{"compound": "chalcopyrite CuGaS₂", "space_group": "I4̄2d, No. 122", "system": "on the r2SCAN structure", "method": "G0W0 and the Wannier-Mott model, for the lowest exciton, which may be dark or indirect", "remark": "with the binding by the Wannier–Mott model", "calculated E_g (optical) [eV]": 2.13, "experiment": "band gap = 2.53 eV"}
{"compound": "CrVO4-type InVO₄", "system": "on the r2SCAN structure", "method": "G0W0 and the Bethe-Salpeter equation, for the lowest exciton, which may be dark or indirect", "calculated E_g (optical) [eV]": 3.91}
{"compound": "Rb₂Cu₂TiS₄", "space_group": "P4₂/mcm, No. 132", "system": "on the r2SCAN structure", "method": "G0W0 and the Bethe-Salpeter equation, for the lowest exciton, which may be dark or indirect", "remark": "estimated for the indirect exciton, with the direct one at 2.73 eV", "calculated E_g (optical) [eV]": 2.46, "experiment": "band gap = 2.19 eV (optical absorption)"}
{"compound": "K₂Ce(PO₄)₂", "space_group": "I4₁/amd, No. 141", "system": "on the r2SCAN structure", "method": "G0W0 and the Bethe-Salpeter equation, for the lowest exciton, which may be dark or indirect", "calculated E_g (optical) [eV]": 2.38, "experiment": "K2Ce(PO4)2 (P21/c): band gap = 2.46 eV (optical absorption)"}
{"compound": "sulvanite Cu₃NbSe₄", "system": "on the r2SCAN structure", "method": "G0W0 and the Bethe-Salpeter equation, for the lowest exciton, which may be dark or indirect", "remark": "estimated for the indirect exciton, with the direct one at 2.47 eV", "calculated E_g (optical) [eV]": 2.02, "experiment": "band gap = 2.14 eV (powder, optical absorption)"}
{"compound": "jeppeite (K₂Ti₆O₁₃)", "system": "on the r2SCAN structure", "method": "G0W0 and the Bethe-Salpeter equation, for the lowest exciton, which may be dark or indirect", "remark": "estimated for the indirect exciton, with the direct one at 3.77 eV", "calculated E_g (optical) [eV]": 3.71, "experiment": "band gap = 3.5 eV (powder)"}
{"compound": "Ba₂ZnV₂O₈", "space_group": "P2₁/c, No. 14", "system": "on the r2SCAN structure", "method": "G0W0 and the Bethe-Salpeter equation, for the lowest exciton, which may be dark or indirect", "calculated E_g (optical) [eV]": 3.81}
{"compound": "BaCu₂GeS₄", "space_group": "P3₁21, No. 152", "system": "on the r2SCAN structure", "method": "G0W0 and the Wannier-Mott model, for the lowest exciton, which may be dark or indirect", "remark": "with the binding by the Wannier–Mott model", "calculated E_g (optical) [eV]": 2.37, "experiment": "band gap = 2.47 eV (powder)"}
{"compound": "kesterite Cu₂ZnGeS₄", "system": "on the r2SCAN structure", "method": "G0W0 and the Wannier-Mott model, for the lowest exciton, which may be dark or indirect", "remark": "with the binding by the Wannier–Mott model", "calculated E_g (optical) [eV]": 1.83, "experiment": "band gap = 2.25 eV (single crystal, spectroscopic ellipsometry at room temperature)"}
{"compound": "CsTmCdTe₃", "space_group": "Cmcm, No. 63", "system": "on the r2SCAN+rVV10 structure", "method": "G0W0 and the Wannier-Mott model, for the lowest exciton, which may be dark or indirect", "remark": "with the binding by the Wannier–Mott model; 4f levels left out", "calculated E_g (optical) [eV]": 2.77, "experiment": "band gap = 2.01 eV (orthorhombic)"}
{"compound": "CsVO3", "space_group": "Pbcm", "system": "on the r2SCAN structure", "method": "G0W0 and the Bethe-Salpeter equation, for the lowest exciton, which may be dark or indirect", "calculated E_g (optical) [eV]": 3.23, "experiment": "optical gap = 3.37 eV (powder, indirect, Tauc plot)"}
{"compound": "K₂CuIn₃Se₆", "space_group": "C2/c, No. 15", "system": "on the r2SCAN+rVV10 structure", "method": "G0W0 and the Wannier-Mott model, for the lowest exciton, which may be dark or indirect", "remark": "with the binding by the Wannier–Mott model", "calculated E_g (optical) [eV]": 2.02}
{"compound": "cooperite (PtS)", "system": "on the r2SCAN structure", "method": "G0W0 and the Wannier-Mott model, for the lowest exciton, which may be dark or indirect", "remark": "with the binding by the Wannier–Mott model", "calculated E_g (optical) [eV]": 1.40, "experiment": "band gap = 0.64 eV (thermal gap)"}
{"compound": "monazite-type SrCrO₄", "system": "on the r2SCAN structure", "method": "G0W0 and the Bethe-Salpeter equation, for the lowest exciton, which may be dark or indirect", "calculated E_g (optical) [eV]": 2.57, "experiment": "optical gap = 2.45 eV (taken as an indirect gap, at an unstated temperature, by optical absorption, on a single crystal)"}
{"compound": "BaCuSeF", "space_group": "P4/nmm, No. 129", "system": "on the r2SCAN structure", "method": "G0W0 and the Wannier-Mott model, for the lowest exciton, which may be dark or indirect", "remark": "with the binding by the Wannier–Mott model", "calculated E_g (optical) [eV]": 2.75, "experiment": "band gap = 3.0 eV (optical measurement)"}
{"compound": "Na₂Ti₃O₇", "space_group": "P2₁/m, No. 11", "system": "on the r2SCAN structure", "method": "G0W0 and the Bethe-Salpeter equation, for the lowest exciton, which may be dark or indirect", "calculated E_g (optical) [eV]": 3.93, "experiment": "optical gap = 3.7 eV (pristine, undoped, UV-vis diffuse reflectance)"}
{"compound": "Tl₂Cu₂SnS₄", "space_group": "Ibam, No. 72", "system": "on the r2SCAN structure", "method": "G0W0 and the Wannier-Mott model, for the lowest exciton, which may be dark or indirect", "remark": "estimated for the indirect exciton, with the direct one at 1.56 eV, and with the binding by the Wannier–Mott model", "calculated E_g (optical) [eV]": 1.15, "experiment": "band gap = 1.4 eV (powder)"}
{"compound": "Ti₃O₅(OH)₂", "space_group": "C2/m, No. 12", "system": "on the r2SCAN+rVV10 structure", "method": "G0W0 and the Bethe-Salpeter equation, for the lowest exciton, which may be dark or indirect", "calculated E_g (optical) [eV]": 3.91, "experiment": "Ti3O5(OH)2 (layered trititanate, C2/m): band gap = 3.65 eV (nanostructure, UV-vis diffuse reflectance)"}
{"compound": "zincblende AgI", "system": "on the r2SCAN+rVV10 structure", "method": "r²SCAN+rVV10 with independent particles and G0W0's gap, where absorption reaches 1 per μm", "calculated E_g (optical) [eV]": 3.12, "experiment": "band gap = 2.8 eV (zincblende)"}
{"compound": "Pb₃BiV₃O₁₂", "space_group": "Cc, No. 9", "system": "on the r2SCAN structure", "method": "G0W0 and the Bethe-Salpeter equation, for the lowest exciton, which may be dark or indirect", "remark": "estimated for the indirect exciton, with the direct one at 3.56 eV", "calculated E_g (optical) [eV]": 3.45}
{"compound": "K₃Cu₃Th₂S₇", "space_group": "Cmcm, No. 63", "system": "on the r2SCAN structure", "method": "G0W0 and the Bethe-Salpeter equation, for the lowest exciton, which may be dark or indirect", "calculated E_g (optical) [eV]": 2.35, "experiment": "optical gap = 2.49 eV (at an unstated temperature, by optical spectroscopy)"}